{"formula": "ordered Zr0.5Ti0.5O2", "sg": "Pc", "xc": "DFT (LDA)", "remark": "doubtful: it includes the strain energy of another functional's geometry", "enthalpy of formation [eV atom⁻¹]": -3.83, "measured": "ZrTiO4 (orthorhombic alpha-PbO2 type, disordered, Pbcn): formation enthalpy = -2015 kJ/mol (powder, 298 K, oxide-melt solution calorimetry with tabulated oxide enthalpies)"}
{"formula": "Au2SrSi2", "sg": "I4/mmm", "xc": "hybrid DFT (HSE06)", "enthalpy of formation [eV atom⁻¹]": -0.48}
{"formula": "Al4Hf3B2", "sg": "R32", "xc": "optB88-vdW", "enthalpy of formation [eV atom⁻¹]": -0.31}
{"formula": "RuNa2Br6", "sg": "Fm-3m", "xc": "DFT (r2SCAN)", "enthalpy of formation [eV atom⁻¹]": -1.04}
{"formula": "Ru2CaGeP", "sg": "I4mm", "xc": "SCAN", "enthalpy of formation [eV atom⁻¹]": -0.82}
{"formula": "InTiSeS", "sg": "R3m", "xc": "r²SCAN+SOC", "enthalpy of formation [eV atom⁻¹]": -1.07}
{"formula": "Al2Y6N", "sg": "Fm-3m", "xc": "WC", "remark": "doubtful: it includes the strain energy of another functional's geometry", "enthalpy of formation [eV atom⁻¹]": -0.68}
{"formula": "SrMg3", "sg": "Fm-3m", "xc": "rSCAN", "enthalpy of formation [eV atom⁻¹]": -0.02}
{"formula": "Ga2Al2Sb3P", "sg": "Cmm2", "xc": "DFT-PBEsol", "enthalpy of formation [eV atom⁻¹]": -0.17}
{"formula": "ordered Cd0.5Mg0.5Te", "sg": "Pmm2", "xc": "DFT (r2SCAN)", "enthalpy of formation [eV atom⁻¹]": -0.81}
{"formula": "2H β-gallium(II) selenide", "case": "started as P63/mmc", "xc": "PBEsol+D3(BJ)", "remark": "doubtful: it includes the strain energy of another functional's geometry", "enthalpy of formation [eV atom⁻¹]": -0.51, "measured": "GaSe (phase not stated): formation enthalpy = -161.2 kJ/mol"}
{"formula": "Al2GaInP4", "sg": "Cm", "xc": "DFT (r2SCAN)", "enthalpy of formation [eV atom⁻¹]": -0.58}
{"formula": "Ti6Mn4FeRu", "sg": "I4/mmm", "xc": "DFT (r2SCAN)", "remark": "doubtful", "enthalpy of formation [eV atom⁻¹]": -0.27}
{"formula": "Ga2InS2Se", "sg": "Cm", "xc": "DFT (LDA)", "remark": "doubtful: it includes the strain energy of another functional's geometry", "enthalpy of formation [eV atom⁻¹]": -0.58}
{"formula": "NiCuLa2Sb2", "sg": "P-6m2", "xc": "DFT (LDA)", "remark": "doubtful: it includes the strain energy of another functional's geometry", "enthalpy of formation [eV atom⁻¹]": -0.82}
{"formula": "Pt4Hf", "sg": "I4/m", "xc": "hybrid DFT (HSE06)", "enthalpy of formation [eV atom⁻¹]": -0.87}
{"formula": "Hg7Se5Te2", "sg": "R-3m", "xc": "optB88-vdW", "remark": "doubtful: it includes the strain energy of another functional's geometry", "enthalpy of formation [eV atom⁻¹]": -0.03}
{"formula": "c-boron nitride", "xc": "vdW-DF-cx", "remark": "doubtful: it includes the strain energy of another functional's geometry", "enthalpy of formation [eV atom⁻¹]": -1.38, "measured": "formation enthalpy = -266.8 kJ/mol (cubic (c-BN), 298 K, fluorine combustion calorimetry)"}
{"formula": "MgPb2SnSeS3", "sg": "Pm", "xc": "hybrid DFT (HSE06)", "enthalpy of formation [eV atom⁻¹]": -0.71}
{"formula": "Ag3GeS4", "sg": "I-42m", "xc": "DFT-PBEsol", "enthalpy of formation [eV atom⁻¹]": -0.18}
{"formula": "Hf4C2AsSe", "sg": "P-6m2", "xc": "hybrid DFT (HSE06)", "remark": "doubtful: it includes the strain energy of another functional's geometry", "enthalpy of formation [eV atom⁻¹]": -1.21}
{"formula": "LiAgSrSi2", "sg": "I-4m2", "xc": "hybrid DFT (HSE06)", "enthalpy of formation [eV atom⁻¹]": -0.31}
{"formula": "AlAuHf", "sg": "P-6m2", "xc": "DFT (r2SCAN)", "enthalpy of formation [eV atom⁻¹]": -0.61}
{"formula": "Au4Ca4As3P", "sg": "Cm", "xc": "PET-OMat-S+D3(BJ) (machine-learned potential)", "enthalpy of formation [eV atom⁻¹]": -0.88}